| Crystal | Symmetry | System | lab value | Theory | Result |
|---|---|---|---|---|---|
| B2 TaRu | Pm-3m | - | volume = 16.19 Å³/atom (diffraction) | PET-OMAD-S (machine-learned potential) | volume 15 Å³/atom |
| wurtz-stannite Cu2CdSiS4 | - | - | volume = 19.24 Å³/atom (diffraction) | r²SCAN | volume 19 Å³/atom |
| TaTiSi4 | P2/c | +1.5% biaxial strain in the (100) plane | - | r²SCAN+SOC | theoretical band gap 0.0 eV |
| Cd7Al | Fm-3m | - | - | PBEsol | theoretical band gap 0.0 eV |